{"formula": "BaPbZr2O6", "sg": "R3, #146", "xc": "HSE06", "net magnetic moment μ [μB/atom]": 0.00}
{"formula": "Na2AuSb", "sg": "Cmcm, #63", "xc": "HSEsol", "E_f [eV atom⁻¹]": -0.49}
{"formula": "Fe2OCl2", "sg": "Fddd", "xc": "PBE+U", "mean atomic volume [Å³/atom]": 17.8}
{"formula": "K4(CO3)(O2)", "sg": "P-1", "xc": "PBEsol", "theoretical Eg [eV]": 2.42}
{"formula": "CsGdZnSe3", "sg": "Cmcm, #63", "xc": "PBE", "site magnetic moment (max.) [μ_B]": 6.89, "μ_0M_s [T]": 0.00, "energy advantage of parallel spin alignment over the best alternative arrangement [meV per magnetic atom]": -4}
{"formula": "SrLa2BeO5", "sg": "I4/mcm, #140", "xc": "r2SCAN", "E_f [eV atom⁻¹]": -3.35}
{"formula": "CuGaSiSe4", "sg": "I-4, #82", "xc": "r²SCAN+rVV10", "modulus of rigidity (G) [GPa]": 32, "Young's modulus [GPa]": 79}
{"formula": "CaPoF6", "sg": "Fm-3m, #225", "xc": "HSE06", "theoretical Eg [eV]": 6.80}
{"formula": "Li4CrF7", "sg": "F-43m, #216", "xc": "PBE+U", "wavenumber of the strongest IR band [1/cm]": 420, "IR intensity of the strongest mode [km/mol per formula unit]": 2844, "total IR intensity per unit volume [km/mol per Å³]": 24.75, "fraction of the total IR intensity in the strongest line [%]": 79, "frequency of the highest optical mode at q = 0 neglecting LO–TO splitting [1/cm]": 647}
{"formula": "NaAsSe2", "sg": "Cc, #9", "xc": "r²SCAN+rVV10", "net magnetic moment μ [μB/atom]": 0.00}
{"formula": "TlPaOS2", "sg": "P4/nmm, #129", "xc": "r²SCAN+rVV10", "net magnetic moment μ [μB/atom]": 0.00}
{"formula": "LiTlO2", "sg": "P3m1, #156", "xc": "r2SCAN", "net magnetic moment μ [μB/atom]": 0.00}
{"formula": "RuO(SeO3)", "sg": "C2/m, #12", "xc": "r²SCAN+rVV10", "E_f [eV atom⁻¹]": -0.96}
{"formula": "CsTl4AlS4", "sg": "I-4, #82", "xc": "an optimally tuned hybrid (PBE-based)", "tuned short-range exact-exchange admixture [%]": 25.1, "Wannier function spread (tuning orbital) [Å²]": 2.95}
{"formula": "LaRuSi", "sg": "P4/nmm, #129", "xc": "r2SCAN", "crystal density [g/cc]": 6.86, "energy above the lowest-energy combination of other phases [meV per atom]": -32, "cohesion energy [eV atom⁻¹]": 5.81, "DOS at the Fermi level [per eV per atom]": 0.73}
{"formula": "Cu5AlS4", "sg": "P-42m, #111", "xc": "r2SCAN", "theoretical smallest direct gap [eV]": 0.56}
{"formula": "Cs2LiGdCl6", "sg": "Fm-3m", "xc": "r²SCAN+rVV10", "theoretical Eg [eV]": 4.27}
{"formula": "Mo2CF2", "sg": "R-3m, #166", "xc": "r²SCAN+rVV10", "mean atomic volume [Å³/atom]": 11.5}
{"formula": "RbMn2O3(OH)", "sg": "P-1, #2", "xc": "r²SCAN+U+rVV10", "mean atomic volume [Å³/atom]": 11.6}
{"formula": "BeMnF4", "sg": "Pnma, #62", "xc": "r²SCAN+U", "remark": "the magnetic order is undecided", "site magnetic moment (max.) [μ_B]": 4.20, "μ_0M_s [T]": 0.00, "energy advantage of parallel spin alignment over the best alternative arrangement [meV per magnetic atom]": 0.0}
{"formula": "LiYSe2", "sg": "R-3m, #166", "xc": "r2SCAN", "r2SCAN electronic dielectric constant": 6.00}
{"formula": "CsSrI3", "sg": "P6_3/mmc, #194", "xc": "r²SCAN+rVV10", "crystal density [g/cc]": 4.67, "cohesion energy [eV atom⁻¹]": 3.22, "experiment": "CsSrI3 (Cmcm): density = 4.25 g/cm³ (single crystal, Eu-doped)"}
{"formula": "RbAg2SbS4", "sg": "I-42m, #121", "xc": "r2SCAN", "mean atomic volume [Å³/atom]": 26.1, "experiment": "RbAg2SbS4 (P3221): volume = 26.49 Å³/atom (diffraction)"}
{"formula": "Li2TaNbO6", "sg": "R3", "xc": "PBE", "net magnetic moment μ [μB/atom]": 0.00}